Benchmark for Cu3VO4 (I-42m)

Band gap
- experiment: 1.17 eV (optical gap, roughly, at an unstated temperature, by diffuse reflectance, on a powder)
- calculated, GLLB-SC: 1.60 eV
- calculated, PBEsol: 0.11 eV
- calculated, mBJ: 0.72 eV
- calculated, PBEsol with ACBN0's U's: 1.47 eV
- calculated, HSE06: 1.81 eV
- calculated, r²SCAN+SOC: 0.42 eV
- calculated, LDA: 0.15 eV
- calculated, r²SCAN+U: 0.42 eV
- calculated, DD-r²SCANH with spin-orbit coupling: 1.32 eV
- calculated, PBE0: 2.53 eV
- calculated, r2SCAN: 0.43 eV
- calculated, r²SCANh: 1.32 eV
- calculated, PBE: 0.11 eV
- calculated, PBEsol+DMFT: 0.35 eV